Simulation summary

According to HSE06, tetragonal Pb₄CGe₃ [#115] has a lowest optical phonon at the zone centre (negative if imaginary) of 29.41 cm⁻¹.
At the WC level, zinc blende boron arsenide (under uniaxial strain of +2% in the [001] direction, other dimensions fixed) shows an energy relative to the unstrained cell of 4.292 meV/atom and a uniaxial stress, positive in tension of 5.432 GPa.
According to PBEsol, hexagonal W₂N (ditungsten nitride) [#194] (under biaxial strain of +1.5% in the (10-10) plane) (remark: without LO-TO splitting) has a highest zone-center phonon of 553 cm-1.
According to r²SCAN, trigonal SnGe₃C₂ [#156] (under biaxial strain of +0.8% in the (0001) plane) has a strain normal to the (0001) plane of -0.283 %.
According to PBEsol, LuIr [P63/mmc] has a bulk modulus of 127 GPa.
At the WC level, Mn2InGe [P4/mmm] shows a magnetic moment of 0.94 μB/atom.
According to PET-OMat-S (machine-learned potential), monoclinic CaP₃ (calcium triphosphide) [#12] (at the lattice parameters of BaP₃) has a lowest optical phonon at the zone centre (negative if imaginary) of -31.37 cm⁻¹.
According to MS-B86bl, hexagonal SrPdSb [#194] has a volume of 27.8 Å³/atom.
At the r²SCAN level, InB3N4 [P-43m] shows a lowest optical phonon at the zone centre (negative if imaginary) of 276.6 cm⁻¹, a mean lattice thermal conductivity at 300 K of 9.851 W/(m K) and a mean lattice thermal conductivity at 300 K with a single isotope of each element of 9.918 W/(m K).
At the PBEsol level, cubic Ni₃Si (trinickel silicide) [#221] (+1% axial strain in the [110] direction) shows a calculated band gap of 0.00 eV. In experiments on unstrained Ni3Si (Pm-3m), the band gap is 0 eV (metallic, no gap).
According to PET-MAD-S 1.6 (machine-learned potential), trigonal LiBiF₆ (lithium hexafluorobismuthate) [#149] has a formation energy of -2.36 eV/atom.
According to r2SCAN+D4, trigonal Lu₂O₂Te [#164] (under biaxial strain of -0.5% in the (10-10) plane) has a calculated smallest direct gap of 0.807 eV.
At the PBEsol level, orthorhombic Cs₄Na₂Li₂Te₃Se [#42] shows a hole mass (harmonic mean over directions) of 0.817 m_e, a shear modulus (Hill average) of 8.52 GPa, a Young's modulus (Hill average) of 21.94 GPa, a highest zone-centre vibration of the computed cell of 260.0 cm⁻¹, an energy of mixing from Cs2NaLiTe2 and Cs2NaLiSe2 in the P-4m2 structure of 7.177 meV/atom and a Poisson's ratio (Hill average) of 0.288.
According to DD-RSH-CAM, tetragonal CuBS₂ [#122] (+4.5% axial strain in the [001] direction) has a calculated band gap of 3.38 eV. Experiment gives unstrained CuBS2 (I-42d) a band gap of 3.61 eV (powder, UV-Vis diffuse reflectance).
According to MACE-MPA-0 (machine-learned potential), hexagonal ScZrZn₆ [#187] has a formation energy of -0.30 eV/atom.
At the r²SCAN level, orthorhombic Ru₂AgCu₃ [#38] (remark: without LO-TO splitting) shows a highest zone-center phonon of 230 cm-1.
According to HSE06, orthorhombic In₃Ga₃PAs₅ [#25] has a volume of 25.2 Å³/atom.
At the r²SCAN level, cubic Ca₂HgPb [#225] (at the lattice parameters of Ca₂HgGe) shows a density of states within about 0.2 eV of the Fermi level of 0.188 states/eV per atom and a mean Fermi velocity of 5.073 10⁵ m/s.
According to MACE-MPA-0 (machine-learned potential), MgYIr2Ga2 [P-3m1] (-1% biaxial strain in the (0001) plane) has a volume of 17.8 Å³/atom.
At the PET-OMat-S (machine-learned potential) level, monoclinic Ga₃AlPSb₃ [#8] (under biaxial strain of +2% in the (010) plane) (remark: without LO-TO splitting) shows a highest zone-center phonon of 349 cm-1.
According to r²SCAN, cuprite (cuprous oxide) (2 GPa) has a calculated smallest direct gap of 0.830 eV. In the lab, Cu2O (cuprite, Pn-3m) at ambient pressure shows a band gap of 2.1 eV.
According to HSE06+D3, trigonal BiSeCl (bismuth selenochloride) [#156] has a calculated smallest direct gap of 2.060 eV.
According to r²SCAN, orthorhombic Ga₂BP₃ [#36] has a static dielectric constant of 11.0.
According to LDA, cubic Cs₂SrMnI₆ [#225] has a magnetic moment of 0.50 μB/atom.